compound	symmetry	system	theory	remark	average volume per atom [A^3/atom]	expt.
Ti4ZnRh	P4/nmm	at 16 GPa	PET-MAD-S 1.6 (machine-learned potential)	-	14	-
molybdenum trichloride	Pm-3m, cubic	-	LAK	-	28	MoCl3 (C2/c): volume = 22.32 Å³/atom (diffraction)
K2Sb2SSe3	P1	-	HSE06	-	33	-
TaPt2S4Te2	C2/m, monoclinic	-	r2SCAN	-	24	-
NaBrF2	R-3m, rhombohedral	-2.4% isotropic strain within the (0001) plane	rSCAN	-	17	-
Li2Ba7Pb2P12O40	P-1	-	MACE-MPA-0 (machine-learned potential)	-	15	volume = 14.33 Å³/atom (296 K, diffraction)
La3Ni2S6	I4/mmm, tetragonal	-1.2% isotropic strain within the (001) plane	PBEsol	-	21	-
RbLiGeF6	P312, trigonal	+2% isotropic strain within the (11-20) plane	SevenNet-l3i5 (machine-learned potential)	-	17	-
GaAlPSb	Pmc21, orthorhombic	-	PBEsol	-	24	-
SrTiV2O8	C2/m, monoclinic	-	HSE06	-	15	-
Cs2GeClBr3	Immm, orthorhombic	-2% isotropic strain within the (001) plane	HSE06	-	37	-
TaNiGe	P4/nmm	-	LDA	-	14	-
ZrAgGe2	P4/nmm, tetragonal	-	LDA	-	17	-
Rb2Li2ZrSe4	C222, orthorhombic	-	PET-MAD-S 1.6+D3(BJ) (machine-learned potential)	-	29	-
HfTi2Mo2N5	R-3m	-	HSE06	-	10	-
Y3HfZn2Al6	R3m, rhombohedral	-	PET-OMat-S (machine-learned potential)	-	19	-
Y2IrPd3	R-3m, rhombohedral	P = 12 GPa	PBEsol	-	17	-
Ti5TaCo6	Cmmm, orthorhombic	-	PET-OMat-S (machine-learned potential)	-	14	-
ordered Rh5Sn0.5Ge2.5	Pm, monoclinic	+1.5% isotropic strain within the (001) plane	r2SCAN	-	15	-
zirconium triselenide	Cmcm, orthorhombic	-	rev-vdW-DF2	-	24	ZrSe3 (P21/m): volume = 23.89 Å³/atom (diffraction)
FePt4Ni4	I4/mmm, tetragonal	-2.4% uniaxial strain parallel to [100]	MACE-MPA-0 (machine-learned potential)	-	13	-
Sr3Bi2Se4Te2	R-3m	-	r2SCAN+D4	-	32	-
PtZn2Sn	P63/mmc	-	r2SCAN	-	18	-
Mn4NiAl5	P4/mmm	+1% biaxial strain in the (100) plane	PBEsol	-	13	-
Hf6Co4Cu5Au	Amm2, orthorhombic	P = 8 GPa	PBEsol	-	15	-
TiMo3S6Te2	P3m1, trigonal	-	rev-vdW-DF2	-	20	-
InBi2Te4	Pbam, orthorhombic	-	r2SCAN	doubtful: it relaxed to a cell whose proportions differ from the given one's by over 8%	35	-
famatinite Cu3SbS4	I-42m	-0.5% uniaxial strain along [001]	PBEsol	-	19	unstrained Cu3SbS4 (I-42m): volume = 19.55 Å³/atom (diffraction)
FePt2Ni	P4/mmm	+0.5% uniaxial strain along [100]	EAM (force field)	-	13	-
AuLi8	I4/mmm, tetragonal	-	PET-MAD-S 1.6 (machine-learned potential)	-	18	-
Pd7Al3	C2/m, monoclinic	-	PBEsol	-	14	-
Fe3Pd8	C2/m	-	r2SCAN	-	14	-